HSE06@PBE run on Ca2AsH (P-6m2, No. 187), at 6 gigapascals finished: calculated electronic band gap = 2.18 eV
DFT (LDA) run on Ir3LaSi2 (P6/mmm, No. 191), at 7.5 gigapascals finished: electronic DOS in a window of about ±0.2 eV centered on the Fermi energy = 0.240 states/eV per atom
DFT-r2SCAN run on Al3TaLaSr3O12 (Amm2, No. 38) (remark: doubtful: it includes the strain energy of another functional's geometry) finished: formation energy from the elements = -3.32 eV per atom
DFT-PBEsol run on Al2Zn (I4/mmm, No. 139), at 4 gigapascals finished: lowest zone-center optical phonon frequency (negative if imaginary) = 121.5 1/cm
DFT-PBEsol run on PdPtGeSi (Pm, No. 6), +3% (010) biaxial strain finished: cell volume per atom = 15.6 Å^3/atom
PBE+U run on Nb2V2PtO9 (Cmc21, No. 36) finished: largest atomic spin magnetic moment = 1.880 μB
MACE-MPA-0 (machine-learned potential) run on YNaC2O6 (C2, No. 5), uniaxial ε_[100] = +1.6%, ε⊥ = 0 finished: total energy per atom referenced to zero strain = 0.854 meV/atom, σ_uniaxial (tensile > 0) = 1.348 GPa
RPBE run on Sn3Ga4Ge (I-42m, No. 121), in the Ga4Sn3Pb lattice (remark: doubtful) finished: electronic DOS in a window of about ±0.2 eV centered on the Fermi energy = 0.472 states/eV per atom
DFT-PBEsol run on glaserite-type NaK3Se2O8, uniaxial ε_[1-100] = +3%, ε⊥ = 0 (remark: without LO-TO splitting) finished: highest Γ-point phonon frequency = 901 1/cm
DFT-PBEsol run on Pb3RhLa (I4mm, No. 107) finished: product of resistivity and electron mean free path along the c direction = 25.46 10⁻¹⁶ Ω m²
DFT-PBEsol run on Al2GaP3 (I-4m2, No. 119) finished: bulk elastic modulus = 86 GPa
DFT-PBEsol run on 4H-Ge (P63/mmc, No. 194), +2% (0001) biaxial strain finished: a-axis lattice constant = 4.096 Å, lattice constant c = 13.07 Å, calculated density = 5.083 g/cm3, mean nearest-neighbour (NN) spacing = 2.474 Å, shortest center-to-vertex distance in the Ge coordination polyhedron = 2.460 Å, largest Ge–ligand distance in the first coordination shell = 2.494 Å; vs expt.: unstrained Ge (4-layer polytype, P63/mmc): a = 3.99, c = 13.107 Å (powder X-ray diffraction refinement); unstrained Ge (diamond type, Fd-3m): density = 5.35 g/cm³
rigid-ion Morse (force field) run on SnSi2O6 (C2), +3% uniaxial strain along [100], other dimensions held finished: lowest zone-center optical phonon frequency (negative if imaginary) = 84.52 1/cm
DFT (LDA) run on AuCuSn2 (P-3m1) finished: electronic DOS in a window of about ±0.2 eV centered on the Fermi energy = 0.308 states/eV per atom, average Fermi velocity = 11.69 10⁵ m/s
GFN1-xTB (tight binding) run on W2SSe3 (P-3m1, No. 164) finished: electron effective mass = 0.74 m_0
RPBE run on IrV2HfO8 (C2/m, No. 12) finished: electronic DOS in a window of about ±0.4 eV centered on the Fermi energy = 0.420 states/eV per atom, spin polarisation of the electronic states near the Fermi level = 56.52 %, largest atomic spin magnetic moment = 0.618 μB
GFN1-xTB (tight binding) run on Ge3Si (P-6m2, No. 187) (remark: without LO-TO splitting) finished: highest Γ-point phonon frequency = 369 1/cm
DFT-r2SCAN run on In6Se7 (P21/m) finished: cell volume per atom = 26.4 Å^3/atom; vs expt.: In6Se7 (P21): volume = 25.55 Å³/atom (diffraction)
DFT-PBE run on Sc2YN3 (I4/mmm) (remark: doubtful: it includes the strain energy of another functional's geometry) finished: formation energy from the elements = -1.77 eV per atom
DFT-PBEsol run on Li4NaF5 (I4/mmm) finished: bulk elastic modulus = 62 GPa
DFT-r2SCAN run on ZrHfS4 (P-4m2, No. 115) finished: formation energy from the elements = -1.56 eV per atom
CHGNet 0.3.0 (machine-learned potential) run on VMnAsP (P3m1, No. 156), at 6 gigapascals finished: cell volume per atom = 13.0 Å^3/atom
DFT-PBEsol run on AlB2-type NbB2 (P6/mmm, No. 191) finished: Debye temperature derived from elastic moduli = 892.2 K; vs expt.: Debye temperature = 606 K (calorimetric, low-temperature heat capacity)
DFT-PBE run on NiHI (P63/mmc), +1.5% uniaxial strain along [0001] finished: avg. transverse strain εT = -0.189 %
DFT-PBEsol run on LuYLa2O6 (P3m1, No. 156), -2.25% (0001) biaxial strain finished: a-axis lattice constant = 3.670 Å, lattice constant c = 12.07 Å, calculated density = 7.519 g/cm3, mean nearest-neighbour (NN) spacing = 2.273 Å, shortest center-to-vertex distance in the Lu coordination polyhedron = 2.151 Å, largest Lu–ligand distance in the first coordination shell = 2.159 Å
DFT-PBEsol run on NiCu7 (Fm-3m, No. 225), -1.6% (001) biaxial strain finished: calculated electronic band gap = 0.00 eV
DFT-PBEsol run on AlGa2InO6 (R3, No. 146), R3 ordered phase, 54% dissimilar pairs finished: calculated electronic band gap = 2.62 eV
PET-OMat-S (machine-learned potential) run on Hg2SeTe (P3m1, No. 156) (remark: without LO-TO splitting) finished: highest Γ-point phonon frequency = 146 1/cm
DFT-PBE run on Cu2SrO2 (I41/amd, No. 141), +2% (110) biaxial strain, out-of-plane dimension fixed finished: total energy per atom referenced to zero strain = 6.764 meV/atom, average in-plane stress (σxx + σyy)/2 (tensile > 0) = 3.612 GPa
DFT-PBE run on Na2O (Pnma, No. 62), +1% [100] uniaxial strain finished: electron effective mass = 0.30 m_0
DFT-PBEsol run on NiLuC2 (Amm2, No. 38) finished: calculated density = 9.533 g/cm3, mean nearest-neighbour (NN) spacing = 1.802 Å, a-axis lattice constant = 3.420 Å, unit-cell parameter b = 4.459 Å, lattice constant c = 5.886 Å, mean bond length between the Lu site and its 14 nearest neighbours = 2.701 Å; vs expt.: a = 3.45, b = 4.479, c = 5.986 Å (295 K, powder X-ray diffraction, on the paper's own axes)
PBEsol+SOC run on SrCs3 (Pm-3m, No. 221), in the Rb3Sr lattice finished: calculated electronic band gap = 0.00 eV